Cu5Sn (R32) by AM05 => density of states within about 0.2 eV of the Fermi level 0.273 states/eV per atom
AgCuIn4 (C2/m) by HSE06 => density of states within about 0.2 eV of the Fermi level 0.292 states/eV per atom
Mn3N2 (I4/mmm, no. 139) by HSE06 => largest spin moment on one atom 3.394 μB [expt.: ordered moment 3.4 μB (for Mn, 11 K, neutron powder diffraction)]
Al7N3As3Sb (Imm2) by r2SCAN => density 4.011 g/cm³, mean distance to the nearest neighbour 2.178 Å, lattice constant a 3.641 Å, lattice constant b 3.664 Å, lattice constant c 35.84 Å, mean distance from the Al site to its first shell of neighbours 2.156 Å